Calculated properties

- PbCdTe2 (R-3m, No. 166): PBE mean atomic volume 31.9 Å³ per atom
- Li2CaAg3 (P-3m1): r2SCAN mean atomic volume 19.6 Å³ per atom
- CuInTe2 (I-42d), (110) surface, 4.4 Å film: PBEsol electron affinity 3.92 eV
- ordered In0.25Ga0.75Se (Cm, No. 8), two-dimensional (2D) nanosheet, 1-layer-thick film: LDA (remark: doubtful: it includes the strain energy of another functional's geometry) ΔH_f -0.49 eV/atom
- ReAg2Cl6 (R-3, No. 148): rev-vdW-DF2 maximum site-projected spin moment 2.261 μ_B
- Ga4Al4P3As5 (Pm, No. 6), substitutional Cd impurity at the Ga site (Cd_Ga) (site 4 of 4), site fraction 1/8: PBEsol substitutional energy 1.24 eV
- FeCoPtNi (Pmmm), Ag substituting for Co, 1 in 8: PBE (remark: doubtful: it includes the strain energy of another functional's geometry) substitutional energy 0.91 eV
- Hf3WO8 (Cmmm), (010) surface, 3.5 Å film: PBE average distance from each atom to its closest neighbor 2.003 Å, separation of the film's two opposite outermost atomic planes 2.493 Å, smallest interatomic separation 1.908 Å
- hafnium monocarbide (P63/mmc, No. 194), neutral C vacancy (V_C), 32 atoms per supercell: PBE mean outward NN displacement Δr around the defect 0.045 Å, largest host-atom relaxation distance 0.096 Å
- ordered Ta0.5Nb0.5P (Pc, No. 7): PET-OMat-S (machine-learned potential) mean atomic volume 16.0 Å³ per atom
- RuRhCoAl3 (Amm2, No. 38), (010) face, 8.3 Å slab: LDA work function φ 5.02 eV
- Sn2Pb2SSe2Te (Pmmm): PBEsol ρ 7.208 g cm⁻³, average distance from each atom to its closest neighbor 2.981 Å, a 4.275 Å, b-axis lattice constant 6.099 Å, lattice parameter c 8.566 Å, mean Pb–neighbor distance (6 nearest neighbors) 3.037 Å
- Sr2Ca2Sb2O (Imm2), neutral Sr vacancy (10-fold site), 35-atom cell: PBEsol (remark: doubtful: the moment doesn't fit the electron count, so bands are partly filled on this k-mesh) calculated largest gap near E_F 0.917 eV, calculated energy of the lowest unoccupied state relative to the highest occupied state 0.000 eV
- Mg3BeO4 (Cm): PBE ΔH_f -2.58 eV/atom
- MnSb4 (C2/m, No. 12), (110) face, 3.9 Å slab: PBE net magnetic moment μ 0.79 μB per atom
- titania-II (Pbcn, No. 60), (100) face, 9.1 Å slab: PBEsol average distance from each atom to its closest neighbor 1.837 Å, separation of the film's two opposite outermost atomic planes 8.853 Å, smallest interatomic separation 1.769 Å
- alpha-MoSi2 (I4/mmm), (001) surface, 7.8 Å film: PBEsol work function φ 4.46 eV; vs experimental value: MoSi2 (I4/mmm): work function = 4.73 eV
- WReO6 (P4/mmm, No. 123), neutral W vacancy (V_W), vs. pure elements, 32 atoms/cell: PBEsol formation energy 15.68 eV
- AlBN2 (Cm), Zn substituting for B (site 3 of 3), 11.1% Zn: PBE+D3(BJ) maximum site-projected spin moment 0.205 μ_B
- MoW2O9 (Cmmm): PBE ΔH_f -2.04 eV/atom
- YTiO3 (R3c, No. 161): optB88-vdW net magnetic moment μ 0.20 μB per atom; vs experimental value: YTiO3 (Pnma): net moment = 0.168 μB/atom (in a field of 7 T along the easy axis, at 5 K, by SQUID magnetometry, on a single crystal)
- ordered W0.5Mo0.5N (P63/mmc, No. 194), neutral Mo-on-W antisite defect (Mo_W), vs. pure elements, 32 atoms/cell: SevenNet-0 (machine-learned potential) formation energy -0.47 eV
- RuCuAl12 (Amm2, No. 38), substitutional Ga impurity at the Al site (Ga_Al) (next to 9 Al and 2 Ru), site fraction 1/48: r2SCAN substitutional energy 0.29 eV
- yttrium oxychloride (P4/nmm, No. 129), (101) face, 6.6 Å slab: HSE06@PBE calculated smallest valence-to-conduction band gap at the same k-point 5.928 eV
- Al5N3As2 (I-4m2, No. 119), (100) face, 5.3 Å slab: PBE mean density of states in a window of roughly ±0.2 eV centred on E_F 0.109 states/eV per atom
- Cu2Zn (Cmcm), (001) surface, 9.2 Å film: WC (remark: doubtful: it includes the strain energy of another functional's geometry) surface formation energy 1.59 J m-2
- copper(II) oxide, film, in (101) orientation,, with a thickness of about 10 Å: PBE mean density of states in a window of roughly ±0.2 eV centred on E_F 0.620 states/eV per atom
- Mg2GaAl3O8 (R-3m, No. 166), substitutional Ge impurity at the Al site (Ge_Al), site fraction 1/6: r2SCAN a 5.798 Å, lattice parameter c 14.31 Å, mean dopant–neighbour distance over the 6 closest atoms 2.051 Å, atomic volume change ΔΩ/Ω_0 2.930 %
- NaInS2 (R-3m, No. 166), substitutional As impurity at the S site (As_S), site fraction 1/14: PBEsol a 3.802 Å, lattice parameter c 20.16 Å, mean dopant–neighbour distance over the 6 closest atoms 2.823 Å, atomic volume change ΔΩ/Ω_0 1.462 %
- NbW3S8 (Pmm2), As substituting for S (site 3 of 4), 1 in 16: LDA mean density of states in a window of roughly ±0.4 eV centred on E_F 0.295 states/eV per atom
- SnSi2Ge3 (Pmn21, No. 31): PBE ΔH_f 0.06 eV/atom
- filled skutterudite LaFe4P12, substitutional S impurity at the P site (S_P), site fraction 1/24: LDA (remark: doubtful) mean density of states in a window of roughly ±0.4 eV centred on E_F 0.169 states/eV per atom